Calculated properties

compound  space group  case  measured  method  remark  result
ErOH  F-43m, #216  -  -  DFT-PBEsol  -  lowest zone-center optical phonon frequency (negative if imaginary) 354.5 cm-1
Rb3CrH6  Fm-3m, #225  -  -  DFT-PBEsol  -  isotropic shear modulus μ (Hill approximation) 13.59 GPa; isotropic Young's modulus in the Voigt–Reuss–Hill (VRH) scheme 34.04 GPa; elastic stiffness constant C11 50.72 GPa; elastic stiffness constant C12 8.98 GPa; elastic stiffness constant C44 10.13 GPa
C6H14P4O4Te2  P-1, #2  biaxial ε_∥ = -1.2%, (001) plane  -  HSE06+D3(BJ)  -  calculated minimum direct energy gap 1.216 eV; hole effective mass (harmonic mean over directions) 1.572 m₀
SrCaPd2Al4Si2  C2, #5  -  -  DFT-PBEsol  -  cell volume per atom 19 Å³/atom
TiWAs  P-62m, #189  -  -  LAK  -  mean density of states in a window of roughly ±0.2 eV centred on E_F 0.349 states/eV per atom
InGaCdO4  R3m, #160  -  -  r²SCAN+D3(BJ)  -  cell volume per atom 13 Å³/atom
BaCaO2  P4/mmm, #123  -  -  DFT (r2SCAN)  -  cell volume per atom 18 Å³/atom
MnFeNi4Ga2  P4/mmm, #123  +3% [001] uniaxial strain  -  HISS  doubtful: it relaxed to a cell whose proportions differ from the given one's by over 8%  calculated band-gap energy 0.0 eV
Ni3CuAl4  Pmmm, #47  -  -  DFT-PBEsol  -  mean density of states in a window of roughly ±0.2 eV centred on E_F 0.336 states/eV per atom
ZnHg3P8  C2/m  +1.5% biaxial strain in the (100) plane, other dimensions held  -  HSE06+D3(BJ)  -  calculated band-gap energy 0.0 eV
U2AsN2  P-3m1, #164  -  ordered moment 1.6 μB (for U, 4 K, neutron diffraction)  PBEsol+SOC  doubtful  mean density of states in a window of roughly ±0.2 eV centred on E_F 1.794 states/eV per atom; highest spin magnetic moment among all atomic sites 0.954 μ_B; maximum on-site orbital magnetic moment (absolute value) 1.437 μ_B
4H-SiC  -  -  band gap 3.23 eV (4H, 300 K)  hybrid DFT (HSE06)  -  calculated band-gap energy 3.2 eV
Nb  Im-3m, #229  biaxial ε_∥ = -1.6%, (110) plane  unstrained Nb (Im-3m): volume 18.07 Å³/atom (diffraction)  hybrid DFT (HSE06)  -  cell volume per atom 18 Å³/atom
NaGaO2  R-3m, #166  -  -  TASK  doubtful  hole effective mass (harmonic mean over directions) 1.369 m₀
Be2Zn2STe3  R3m, #160  [11-20], [0001] shear strain component = +1.12%  -  r²SCAN+D3(BJ)  -  strain energy E_s 0.274 meV atom⁻¹; shear stress 0.343 GPa
CsMnCl3  Pm-3m  -1.5% biaxial strain in the (001) plane  -  DFT (r2SCAN)  -  net magnetization 0.0 μ_B/atom
PdO2F2  P-1, #2  external pressure of 2 GPa  -  HSE06+D3  -  calculated minimum direct energy gap 2.363 eV
TaCoRh6  P4/mmm  -  -  hybrid DFT (HSE06)  doubtful: it includes the strain energy of another functional's geometry  formation energy per atom -0.4 eV/atom
KRuF6  R-3, #148  -  -  DFT (r2SCAN)  doubtful  electron band mass 5.84 m₀
CuMnO2  P-1, #2  -  -  PBE0  -  net magnetization 0.0 μ_B/atom
CoCu5  P2/m, #10  -  -  DFT-PBEsol  -  cell volume per atom 11 Å³/atom
Mg3PtPd8  R-3m, #166  -  -  PET-OMAD-S (machine-learned potential)  -  cell volume per atom 17 Å³/atom
MnCuZn6  P4/mmm, #123  biaxial ε_∥ = +3%, (001) plane  -  PBEsol+SOC  -  net magnetization 0.4 μ_B/atom
Cu2ZnGeS4  Ama2, #40  biaxial ε_∥ = +0.75%, (100) plane  -  DFT (r2SCAN)  -  distance from sulfur to the furthest atom in its first coordination sphere 2.503 Å; strain perpendicular to the (100) plane -0.785 %
ZnSnO3  R-3c, #167  -  ZnSnO3 (R-3): optical gap 3.7 eV (at an unstated temperature, by optical absorption)  hybrid DFT (HSE06)  -  calculated minimum direct energy gap 3.145 eV; hole effective mass (harmonic mean over directions) 2.461 m₀
Mg5MnPt6  Immm, #71  -  -  DFT-PBEsol  not the ground state  mean density of states in a window of roughly ±0.4 eV centred on E_F 0.273 states/eV per atom; spin polarisation in the vicinity of the Fermi level -4.03 %; isotropic shear modulus μ (Hill approximation) 67.99 GPa; isotropic Young's modulus in the Voigt–Reuss–Hill (VRH) scheme 176.4 GPa; highest spin magnetic moment among all atomic sites 3.844 μ_B; Poisson's ratio (Hill) 0.297
BeZn3TeS3  Amm2, #38  -  -  DFT-PBEsol  -  longitudinal wave velocity of the polycrystalline aggregate 5.172 km/s; polycrystalline shear wave velocity 2.818 km/s; θ_D from elastic constants 345.5 K
Sr2AlNbO6  C2/m  -  -  SOGGA  -  electron band mass 0.83 m₀
Sc4Pd4SnPb  P4/mbm  -  -  MACE-MPA-0 (machine-learned potential)  -  polycrystalline shear wave velocity 2.116 km/s; θ_D from elastic constants 261.3 K
CuAl3In2Se8  P-4, #81  -  -  GW (G0W0 from HSE06)  -  calculated band-gap energy 1.8 eV
Mo2GaC MAX phase  -  -  -  hybrid DFT (HSE06)  doubtful: it includes the strain energy of another functional's geometry  formation energy per atom -0.1 eV/atom
Cu2MnHfS4  I-42m, #121  biaxial ε_∥ = +1%, (010) plane  -  vdW-DF-C09  -  net magnetization 0.0 μ_B/atom